Compound, Symmetry, System, Method, Remark, Result, measured
Ge2Si3, Cm, "neutral Si vacancy (site 3 of 6), 30-atom cell", DFT-PBEsol, -, theoretical highest occupied to lowest unoccupied eigenvalue gap 0.000 eV, -
ZnSiO3, Ibam, -, DFT-PBEsol, -, length of lattice vector a 9.373 Å; length of lattice vector b 10.92 Å; unit-cell parameter c 5.497 Å, -
CrCl3, C2/m, -, vdW-DF, -, V/N 24.2 Å3/atom, CrCl3 (P3212): volume = 22.60 Å³/atom (diffraction)
C15 Co2Ti, #227, "point defect Zr(Ti), dopant: Zr, 25%", DFT (r2SCAN), -, length of lattice vector a 6.648 Å; average bond length at the dopant site (16 nearest neighbors) 2.817 Å; change in cell volume per atom 3.203 %, -
CuInO2 (copper indium oxide), #160, -, PET-MAD-S 1.6 (machine-learned potential), -, V/N 13.5 Å3/atom, CuInO2 (R-3m): volume = 13.60 Å³/atom (diffraction)
HgCdSeTe (11-20), #156, 6.8 Å thick film, DFT-PBE, -, mean NN distance 2.694 Å; separation of the film's two opposite outermost atomic planes 5.103 Å; minimum distance between any two atoms 2.616 Å, -
In2ScAlO6 (indium scandium aluminum oxide), #146, -, DFT-PBEsol, -, Debye temperature (elastic) 540.4 K, -
rutile RhO2 (100), -, 6.7 Å thick film, DFT-PBE, -, density of states N(E) averaged over approximately EF ± 0.2 eV 0.915 states/eV per atom, -
Ti4CN3, #47, "point defect N(C)⁰, simulation box of 32 atoms", DFT-PBE, -, density of states N(E) averaged over approximately EF ± 0.4 eV 0.377 states/eV per atom, -
MnP-type PtSi (010), -, 3.6 Å thick film, DFT (LDA), doubtful, density of states N(E) averaged over approximately EF ± 0.4 eV 0.560 states/eV per atom, -
In2GaAs2Sb, Imm2, "(010) surface, 12.9 Å film", DFT-PBEsol, -, surface energy 0.56 J/m², -
Li3N (lithium nitride), #191, "point defect H(i)⁰, (0001) biaxial strain ε = +1%, 32-atom cell, Li-rich limit", DFT-PBE, -, defect formation enthalpy ΔHf 0.37 eV, -
ZrHf2S4Se2, #12, "2D slab, 1 ML", PBE+D3(BJ), -, cleaving energy 0.40 J/m², -
MgCuO2 (magnesium copper oxide), #141, "point defect V(Mg)⁰, simulation box of 32 atoms", DFT-PBE, -, density of states N(E) averaged over approximately EF ± 0.4 eV 0.428 states/eV per atom, -
YPdGe, F-43m, "(110) surface, 4.5 Å film", DFT-PBEsol, -, workfunction 3.23 eV, -
Ca2F3Cl (11-20), #160, 3.9 Å thick film, DFT-PBE, -, valence band maximum below the vacuum level 7.06 eV, -
intermetallic DyLaCdZn, #216, -, DFT (LDA), -, V/N 24.7 Å3/atom, -
rock-salt NbC (001), #225, 4.5 Å thick film, DFT (LDA), -, density of states N(E) averaged over approximately EF ± 0.2 eV 0.355 states/eV per atom, -
LuCu5, I-4m2, "neutral Lu vacancy, under -2% of biaxial strain in the (001) plane, 24-atom cell", DFT-PBEsol, -, average nearest-neighbor outward relaxation at the defect site -0.043 Å; largest host-atom relaxation distance 0.060 Å, -
ZrWN2, P-6, -, PET-OMat-S (machine-learned potential), -, bulk modulus K 273 GPa, -
Nb3V2N5 (niobium vanadium nitride), #38, "(010) slab, 21.4 Å thick film", DFT-PBE, -, theoretical energy band gap 0.00 eV, -
1T-PtSe2, P-3m1, "sheet, 5 layers", DFT (LDA), doubtful, workfunction 5.02 eV, -
Ge5SnSiC5, Pm, -, PBE+D3(BJ), doubtful: the cell and its end members may not have kept one structure, formation energy referenced to the Pm phases of Ge5Si2C5 and Ge5Sn2C5 102.2 meV per atom, -
Na2SeO3, #150, "point defect V(Se)⁰, simulation box of 36 atoms", WC, -, total spin magnetic moment of the cell 2 μ_B; largest atomic spin magnetic moment 0.566 μ_B, -
InGaAl2N4 (indium gallium aluminum nitride), #8, "(010) slab, 6.5 Å thick film", DFT (r2SCAN), -, surface energy 1.89 J/m², -
GaAl2P3, Imm2, "(010) surface, 17.4 Å film", DFT-PBE, -, valence band maximum below the vacuum level 5.46 eV, -
lautite (CuAsS), Pnma, "(100) surface, 22.9 Å film", DFT-PBE, doubtful: the gap is so narrow that the bands may be crossed or inverted, theoretical direct band gap 0.132 eV, -
InAlN2 (indium aluminum nitride), #33, "(100) slab, 14.4 Å thick film", LAK, -, valence band maximum below the vacuum level 5.44 eV, -
intermetallic NiFe (11-20), #166, 3.7 Å thick film, DFT-PBEsol, -, theoretical energy band gap 0.00 eV, -
β-ZrNCl, -, "2D slab, 2 monolayers", PBE+D3(BJ), -, theoretical direct band gap 2.144 eV, "bulk ZrNCl (R-3m): smallest direct gap = 3.4 eV (at an unstated temperature, by optical absorption)"
GaP (gallium phosphide), #119, "point defect P(i)⁰, (001) biaxial strain ε = +1.2%, 32-atom cell, P-rich limit", DFT (LDA), doubtful: it includes the strain energy of another functional's geometry, defect formation enthalpy ΔHf 3.14 eV, -
tetradymite-type Bi2Te2Se, #166, "2D slab, 3 monolayers", r²SCAN+D3(BJ), -, mean NN distance 3.051 Å; thickness d from the bottommost to the topmost atom 27.83 Å; average layer spacing d_avg 10.30 Å, -